According to PET-OMAD-S (machine-learned potential), In2Ga2Al3N7 [Cm] has a volume of 12 Å³ per atom.
According to SevenNet-0 (machine-learned potential), Pd3Se4 [C2/m] has a volume of 20 Å³ per atom.
At the DFT (r2SCAN) level, Ni2ZnPb4 [C2/m] shows a volume of 22 Å³ per atom.
At the MACE-MPA-0 (machine-learned potential) level, Sr2AgBi [Fm-3m] shows a volume of 33 Å³ per atom.
According to DFT (PBEsol), Nb3AsP2 [Fdd2] has a volume of 16 Å³ per atom.
According to DFT (PBEsol), moganite (SiO2) [C2/c] has a volume of 13 Å³ per atom. In experiments on it, the volume is 12.67 Å³/atom (298 K, diffraction).
At the DFT (r2SCAN) level, SrBiCuS2Se [Cmcm] shows a volume of 24 Å³ per atom.
According to DFT (r2SCAN), V2SnO6 [P-31m] has a volume of 10 Å³ per atom.
According to r2SCAN+D3(BJ), TiAgIn [P63/mmc] has a volume of 18 Å³ per atom.
According to PET-MAD-S 1.6 (machine-learned potential), CsI4 [P21/c] has a volume of 49 Å³ per atom.
According to DFT (PBEsol), MoAs [P-6m2] has a volume of 16 Å³ per atom.
At the hybrid DFT (HSE06) level, Tl2O6BrCl [R3m] shows a volume of 19 Å³ per atom.
At the Stillinger-Weber (force field) level, ordered Zn0.75Hg0.25S [P63mc] shows a volume of 21 Å³ per atom.
According to DFT-LDA, MgZn2Ga2O6 [Cm] has a volume of 11 Å³ per atom.
At the DFT (PBEsol) level, Ti2MoCoIr2Si3 [Amm2] shows a volume of 14 Å³ per atom.
At the DFT (r2SCAN) level, CuAuInAlTe4 [C2] shows a volume of 30 Å³ per atom.
At the PET-OMAD-S (machine-learned potential) level, Pb3Sn2S2Te3 [Cm] shows a volume of 29 Å³ per atom.
At the DFT (PBEsol) level, MoPt6Ni5 [Immm] shows a volume of 13 Å³ per atom.
According to r2SCAN+D3(BJ), ZrNbI6 [C2/m] has a volume of 36 Å³ per atom.
At the MACE-MPA-0 (machine-learned potential) level, LaRhNiAl2 [P4/nmm] shows a volume of 18 Å³ per atom.
According to hybrid DFT (HSE06), Pb6STe5 [P-3m1] has a volume of 33 Å³ per atom.
At the DFT (PBEsol) level, Fe2Ti3O8 [C2/m] shows a volume of 11 Å³ per atom.
At the DFT (r2SCAN) level, Ti3FeRu5Si3 [Imm2] shows a volume of 13 Å³ per atom.
According to DFT (r2SCAN), ordered NpAs0.25P0.75 [Im-3m] has a volume of 21 Å³ per atom.
At the SevenNet-0+D3(BJ) (machine-learned potential) level, TeP2O6ClF [P3] shows a volume of 17 Å³ per atom.
According to r2SCAN+D3(BJ), BeGeSb2 [I-42d] has a volume of 25 Å³ per atom.
At the MACE-MPA-0 (machine-learned potential) level, LaPtGa2 [Cmcm] shows a volume of 22 Å³ per atom.
According to DFT (PBEsol), BaTiAsPO8 [P3] has a volume of 14 Å³ per atom.
At the DFT (r2SCAN) level, BaTeSe [Imm2] shows a volume of 36 Å³ per atom.
At the DFT (r2SCAN) level, BaYbLuNiO5 [Imm2] (remark: doubtful: the pseudopotential, basis or grid may have caused an error) shows a volume of 13 Å³ per atom.
At the DFT-LDA level, HfS2 [R-3m] shows a volume of 22 Å³ per atom.
At the hybrid DFT (HSE06) level, scheelite LiLuF4 shows a volume of 12 Å³ per atom.